CuAlCr4S8 (F-43m): calculated and measured properties

Lattice constant a. Calculations give 9.817 Å with DFT (PBEsol) and 9.963 Å with DFT (PBE). Experiment gives 9.903 Å (cubic breathing pyrochlore (A-site ordered spinel), 25 K, powder XRD) and 9.941 Å (300 K, synchrotron powder XRD).